formula	space group	theory	remark	calculated band gap [eV]	measured
orthorhombic La7Pt2S2	No. 44	DFT-r2SCAN	-	0.00	-
rhombohedral MgIn2Se4	No. 166	DFT-HSE06	-	1.29	-
Ba2ThS6	P42/nmc	DFT-HSE06	-	2.28	band gap = 2.46 eV (optical measurement)
KAgPuS3	Cmcm	DFT-HSE06	-	1.41	-
LiGeBO4	I-4	DFT-HSE06	-	6.79	-
Y6MoO12	R-3	GW (G0W0 from r2SCAN)	-	4.30	-
Nd5Ni6In11	Cmmm	DFT-r2SCAN	4f levels left out	0.00	-
monoclinic Ca2GaBiAs	No. 11	DFT-HSE06	-	0.00	-
Fe3CoPt12	P4/mmm	DFT-r2SCAN	-	0.00	-
monoclinic ZrVTe4	No. 10	DFT-HSE06	-	0.00	-
tetragonal SmOsSi3	No. 107	DFT-r2SCAN	4f levels left out	0.00	-
Dy2O3	Ia-3	GW (G0W0 from r2SCAN)	4f levels left out	6.06	band gap = 5.0 eV
Cu(CO)(HSO4)	P21/c	DFT-HSE06	-	5.07	-
cubic TiTaCo2	No. 225	DFT-r2SCAN	-	0.00	-
cubic Ba2NpTiS6	No. 225	DFT-HSE06	-	1.12	-
orthorhombic Sr4Zn3Al	No. 25	DFT-r2SCAN	-	0.00	-